| compound | symmetry | case | method | result | measured |
|---|---|---|---|---|---|
| YAuZn4 | F-43m | - | GGA-PBEsol | volume per atom 16.6 Å³/atom | - |
| paraelectric lithium tantalate | - | - | GGA-PBEsol | bulk modulus B 158 GPa | LiTaO3 (R3c): bulk modulus = 125.9 GPa (single crystal, 298 K, constant E, Reuss value from measured single-crystal elastic constants) |
| Sr-Au-Zn compound Sr4AuZn3 | Pmm2 | under biaxial strain of -2% in the (001) plane | vdW-DF-C09 | volume per atom 28.5 Å³/atom | - |
| C3H5N3O8 | Cmc21 | external pressure of 8 GPa | rVV10 | minimum optical phonon frequency ω_min at the Γ point (imaginary modes negative) 30.41 cm-1 | - |
| W2CoCuAl4 | R-3m | - | vdW-DF-cx | density of electronic states g(E) within roughly 0.2 eV on either side of the Fermi level 0.809 states/eV per atom | - |
| potassium strontium antimonide KSrSb | P4/nmm | - | LAK | median optical transition energy E_med 3.580 eV | - |
| niobium molybdenum telluride NbMo2Te6 | C2/m | - | rev-vdW-DF2 | density of electronic states g(E) within roughly 0.2 eV on either side of the Fermi level 0.324 states/eV per atom | - |
| barium lutetium selenide Ba2Lu2Se5 | Ima2 | - | r²SCAN | ΔH_f -2.17 eV/atom | - |
| strontium calcium cobalt sulfide Sr2CaCoS6 | P21/c | lattice fixed to that of Sr2CaIrS6 | PBEsol+DMFT | largest screened d-shell local moment in the paramagnetic phase 0.913 Bohr magnetons; maximum equal-time d-shell moment 1.549 Bohr magnetons; quasiparticle mass enhancement factor m*/m_b 2.378 | - |
| palladium iridium nickel germanide PdIrNi2Ge2 | P-6m2 | - | rVV10 | density of electronic states g(E) within roughly 0.2 eV on either side of the Fermi level 0.661 states/eV per atom | - |
| sodium calcium iridium hydride NaCaIrH6 | P4/nmm | - | MACE-MPA-0 (machine-learned potential) | ΔH_f -0.61 eV/atom | - |
| DyNiSb | P42/mmc | - | GGA-PBEsol | volume per atom 21.7 Å³/atom | DyNiSb (F-43m): volume = 20.92 Å³/atom (diffraction) |